First-principles data

r2SCAN0+SOC run on In3Al2Sb2As3 (R3m) finished: volume = 28.2 Å³/atom
r2SCAN run on chromium monogermanide (CrGe) (P2₁3), (001) biaxial strain, ε = +1.5% finished: volume = 14.2 Å³/atom
AM05 run on GaAsS₄ (I4̄), external pressure of 3 GPa finished: volume = 21.3 Å³/atom
GFN1-xTB (tight binding) run on zirconium trisulfide (ZrS₃) (P2₁/m), uniaxially strained by +3% along [010] (remark: doubtful: it relaxed to a cell whose proportions differ from the given one's by over 8%) finished: volume = 19.1 Å³/atom
r2SCAN run on Y₂NBi (P4/nmm), (110) biaxial strain, ε = -1% finished: volume = 23.0 Å³/atom
PBEsol run on Au2ZnIn2Se4S (Cm) finished: volume = 25.3 Å³/atom
r2SCAN+SOC run on V₅Ag (Cmmm) finished: volume = 13.9 Å³/atom
PBEsol+U run on SbOBr (P4/nmm) finished: volume = 19.9 Å³/atom
r2SCAN run on Ga₄PAs₂Sb (I4̄), uniaxially strained by -1% along [110] finished: volume = 23.4 Å³/atom
MS-PBEl run on SrHg₂Ga₂ (I4/mmm) finished: volume = 24.2 Å³/atom
SCAN+rVV10 run on TiPdSn (P6₃/mmc) finished: volume = 17.2 Å³/atom
optB88-vdW run on Ag₂AlBS₄ (I4̄), (001) biaxial strain, ε = +0.75% finished: volume = 19.4 Å³/atom
rSCAN run on ZnZrIrNi (F4̄3m) finished: volume = 14.9 Å³/atom
PBEsol run on MgPb₂SnSe₄ (C2/m) finished: volume = 25.9 Å³/atom
r2SCAN run on RbVF3 (Pm-3m) finished: volume = 14.5 Å³/atom [expt.: volume = 14.63 Å³/atom (diffraction)]
rVV10 run on La₂TeSeCl₂ (Pmm2) finished: volume = 35.1 Å³/atom